According to LAK, ordered Al0.5In1.5O3 (R-3, #148) (remark: doubtful) has a harmonic average of the effective mass of holes over crystal directions of 1.479 m_e.
At the revPBE level, LaFeS3 (Pm-3m) shows a net magnetic moment μ of 0.6 μB per atom.
According to PET-OMAD-S (machine-learned potential), CdGeAs2 (Cm) has a total-energy difference E − E(ordered I-42d) of 103.7 meV per atom.
At the GGA-PBEsol level, Ga4SbP3 (P-43m) shows a V/N of 22 Å³ per atom.
According to GGA-PBE, Pt3SSe5 (R3, #146) (+3% (0001) biaxial strain, out-of-plane dimension fixed) (remark: doubtful) has a density of states within about 0.2 eV of the Fermi energy of 0.199 states/eV per atom.
As measured, unstrained CdTe (F-43m) has a highest zone-centre phonon of 141 cm⁻¹ (Raman scattering). At the PET-OMAD-S (machine-learned potential) level, zinc-blende CdTe (F-43m) (+1.5% biaxial strain in the (001) plane, other dimensions held) (remark: without LO-TO splitting) shows a highest Γ-point phonon frequency of 136 1/cm.
At the GGA-PBE level, Li2BiNbO6 (R3) shows a theoretical Eg (direct) of 1.706 eV.
At the r²SCAN level, Al2Cu5Pt (R-3m, #166) shows a lattice parameter along the a axis of 4.142 Å, a lattice parameter c of 20.32 Å, a mass density of 9.352 g/cm^3, an average nearest-neighbour interatomic distance of 2.474 Å, a smallest first-neighbour distance of aluminum of 2.476 Å and a maximum distance from Al to its first-shell neighbors of 2.978 Å.